DFT results

We ran r²SCAN on CuMg14AlO16 [Pmmm] and found that its formation energy is -2.83 eV/atom.
We ran r²SCAN on tetragonal Au$_{5}$Cu$_{6}$Pd [P4/mmm] and found that its bulk modulus B$_{0}$ is 159 GPa.
When monoclinic Ba$_{4}$Ge$_{3}$O$_{10}$ [P2/c] is calculated with r²SCAN, the computed direct gap E$_{g}$^dir is 4.24 eV.
We ran r²SCAN on orthorhombic Ir$_{5}$Fe$_{3}$ [Cmmm] and found that its max. atomic moment is 3.24 μ_B, its volume magnetization μ$_{0M}$ is 0.00 T, its modulus of the electron spin polarization P(E$_{F}$) is 0.00 % and its energetic preference for ferromagnetism over the lowest-lying alternative ordering is -130 meV per magnetic atom.
Measurements on V2O5 (Pmmn) find a formation enthalpy of -1550 kJ/mol (298 K, Kubaschewski thermochemical tables). We ran r²SCAN+rVV10 on tetragonal V$_{2}$O$_{5}$ [I$\bar{4}$] and found that its formation energy is -2.45 eV/atom.
We ran GGA-PBEsol on a tetragonal Ga$_{5}$In$_{3}$Cu$_{4}$(301) slab [P4/mbm] and found that its E$_{surf}$ is 0.46 J/m².
We ran r²SCAN+rVV10 on tetragonal Tc$_{3}$ReTl$_{2}$O$_{16}$ [I$\bar{4}$] and found that its density is 5.79 g/cc, its decomposition energy ΔE$_{d}$ (compound minus competing phases) is 31 meV/atom and its cohesive energy per atom is 4.95 eV/atom.
When orthorhombic WY$_{2}$O$_{6}$ [P2$_{1}$2$_{1}$2$_{1}$] is calculated with HSE, the computed bandgap is 5.01 eV.
When a tetragonal Al$_{9}$Ga$_{2}$AuTi$_{4}$(111) slab [I4/mmm] is calculated with RPBE, the H adsorption energy (RPBE) is -0.30 eV.
In experiments on Cu5Si (γ, β-Mn type, P4132), the density is 7.94 g/cm³. When Cu5Si [P-62m] is calculated with r²SCAN, the density is 8.31 g/cc, the decomposition energy ΔE$_{d}$ (compound minus competing phases) is 15 meV/atom, the cohesive energy per atom is 4.08 eV/atom and the density of states at the Fermi energy is 0.31 per eV per atom.
When Na2SrTeI2 [I4/mmm] is calculated with r²SCAN+rVV10, the computed bandgap is 2.76 eV.
When monoclinic ReNb$_{3}$La$_{12}$O$_{28}$ [Pm] is calculated with HSE, the computed SOC-corrected band gap is 1.80 eV, the density is 6.47 g/cc and the decomposition energy ΔE$_{d}$ (compound minus competing phases) is 4 meV/atom.
We ran r²SCAN on trigonal InCuPt$_{2}$Hf$_{3}$Ge$_{2}$ [P3m1] and found that its magnetization M is 0.00 μ_B/atom.
When an orthorhombic AlCa$_{2}$LiSi$_{2}$(011) slab [Pmc2$_{1}$] is calculated with r²SCAN, the E$_{surf}$ is 0.86 J/m².
When monoclinic CdMg$_{8}$Na$_{7}$OF$_{23}$ [Pm] is calculated with r²SCAN+rVV10, the formation energy is -3.46 eV/atom.
We ran r²SCAN on orthorhombic Ga$_{10}$ZnPdTi$_{4}$ [Immm] and found that its shear modulus G is 69 GPa and its tensile modulus is 175 GPa.
When BaCu2SnS4 [Ama2] is calculated with HSE, the atomic volume is 23.7 Å^3/atom.
We ran r²SCAN on hexagonal Sn$_{2}$Ti$_{5}$N$_{4}$ [P$\bar{6}$m2] and found that its magnetization M is 0.00 μ_B/atom.
We ran r²SCAN on the (110) surface of AuGa15As15I [Cm] and found that its E$_{surf}$ is 0.51 J/m².
We ran r²SCAN, with faces that a learned potential relaxed and DFT didn't on NbCo4P2 [P42/mnm] and found that its E$_{f}$ (5 nm NP, from slabs relaxed by MLIP, not DFT) is -0.286 eV/atom.
When an orthorhombic TaCa$_{2}$N$_{3}$(100) slab [Cmc2$_{1}$] is calculated with r²SCAN (remark: on (100), next to Ca and N), the dissociative adsorption barrier of gas-phase H$_{2}$ (r2SCAN) is 0.06 eV, the E$_{a}$(H$_{2}$* dissociation, r2SCAN) is 0.17 eV, the transition-state (TS) energy for H$_{2}$ splitting at the r2SCAN level is 0.06 eV and the DFT-r2SCAN energy of side-by-side H$_{2}$ dissociation products is -0.21 eV.
We ran r²SCAN on Zr5Al3N [P63/mcm] and found that its magnetization M is 0.00 μ_B/atom.
When a neutral Si vacancy in Lu8Si8O27 [P1] (Si-rich) is calculated with r²SCAN, the E$_{form}$ is 5.05 eV.
As measured, LiCoO2 (R-3m) has a volume of 8.06 Å³/atom (diffraction). When layered LiCoO2 [R-3m] is calculated with r²SCAN, the atomic volume is 8.0 Å^3/atom.
We ran HSE on Ta$_{2}$Hg$_{2}$O$_{7}$ pyrochlore and found that its formation energy is -2.00 eV/atom.
When an orthorhombic Mo$_{2}$W$_{3}$O$_{15}$(100) slab [Pnma] is calculated with r²SCAN+rVV10, the ionization energy (IE) calculated with a semilocal XC functional is 8.02 eV and the semilocal EA is 6.22 eV.
We ran r²SCAN+rVV10 on triclinic TcBiO$_{5}$ [P$\bar{1}$] and found that its atomic volume is 17.1 Å^3/atom.
We ran PET-MAD corrected by r²SCAN+U, by classical dynamics on orthorhombic Pb$_{2}$BaF$_{6}$ [Immm] (element: F, temperature: 800, vacancies: 0) and found that its log₁₀ F tracer diffusivity (or upper bound) in the defect-free crystal at 800 K from MD with a DFT-corrected potential is -5.21 cm²/s and its logarithm of the fluorine ion conductivity (or its upper limit) in the pristine crystal at 800 K is -0.20 log₁₀ of S/cm.
We ran r²SCAN on cubic AlNi$_{2}$Sc [Fm$\bar{3}$m] and found that its atomic volume is 13.5 Å^3/atom.
When triclinic Mn$_{35}$Sb$_{2}$O$_{40}$ [P$\bar{1}$] is calculated with r²SCAN+U, the max. atomic moment is 4.24 μ_B, the volume magnetization μ$_{0M}$ is 0.07 T and the energetic preference for ferromagnetism over the lowest-lying alternative ordering is -68 meV per magnetic atom.
When orthorhombic Al$_{2}$PdOs$_{3}$ZrHfBa [Pmmn] is calculated with GGA-PBEsol, the formation energy is -0.51 eV/atom.
When rhombohedral Mn$_{3}$NiMgO$_{8}$ [R$\bar{3}$m] is calculated with a search for hops corrected in HSE06 (with a learned potential, which alone relaxed some or all structures), the HSE06 migration barrier of interstitial Cu along the lowest-energy path is 1.49 eV.